Formula; Symmetry; Case; Method; Remark; Computed band gap [eV]; measured
CaCr2PAs; P3m1; at 4 GPa; DFT-LDA; -; 0.00; -
Y2HfGeO7; Cm; -; GGA-PBE; -; 2.09; -
CdMn2Te3; P3m1; -2% uniaxial strain along [0001]; GGA-PBE; -; 0.00; -
NaLiNb2O6 (sodium lithium niobium oxide); R3; +1% uniaxial strain along [0001]; GGA-PBEsol; -; 3.14; -
HfWTi2O8 (hafnium tungsten titanium oxide); Pm; -; r²SCAN; -; 0.00; -
TiMoS3Se; P3m1; -0.75% biaxial strain in the (0001) plane; GFN1-xTB (tight binding); doubtful: it relaxed to a cell whose proportions differ from the given one's by over 8%; 0.00; -
Zn2VGe2 (zinc vanadium germanide); Imm2; -; GGA-PBEsol; -; 0.00; -
cubic Ni4N; -; +1% biaxial strain in the (110) plane, other dimensions held; GGA-PBE; -; 0.00; -
Mo2SSe3; -; two-dimensional structure, -1.6% biaxial strain in its plane; optB86b-vdW; -; 1.60; -
GeSiS4; I-4; +1.2% uniaxial strain along [110]; HSE; -; 3.57; -
Cd3S2Se; C2/m; -1.2% biaxial strain in the (001) plane; HSE06@PBE; -; 0.63; -
TlBiS2; R-3m; -; GGA-PBE; -; 0.44; band gap 0.4 eV
LiC (lithium carbide); Immm; -; GW (G₀W₀@PBE); -; 5.50; -
BaCaTi2O6; P4/mmm; -; HSE06+D3(BJ); -; 3.24; -
WS3 (tungsten sulfide); P-42_1m; at 1 GPa; HSE; -; 1.14; -
GaAlB2N4; Cm; -3% biaxial strain in the (100) plane, other dimensions held; rVV10; -; 4.21; -
Al2B2Sb3P; P-6m2; -; HSE03; -; 0.00; -
MoSSe; P-6m2; -; LDA (VWN); -; 0.65; MoSSe (P3m1): optical gap 1.78 eV (film, 1 layer, 0 K, photoluminescence of the neutral exciton)
RuNiAl2 intermetallic; P4/mmm; at 6 GPa; GGA-PBE; -; 0.00; -
HgTiNSb; P3m1; at 8 GPa; r²SCAN; -; 0.00; -
YSn2 intermetallic; Fd-3m; -; GGA-PBE; -; 0.00; -
In2Ga2AlAs5 (indium gallium aluminum arsenide); Cm; -; GLLB-SC; -; 0.74; -
SiSe2; C2; -1% biaxial strain in the (001) plane; HSE06@PBE; -; 2.38; unstrained SiSe2 (phase not stated): band gap 2.4 eV
In4TeSe2S; P3m1; -; GW (G₀W₀@PBE); -; 0.72; -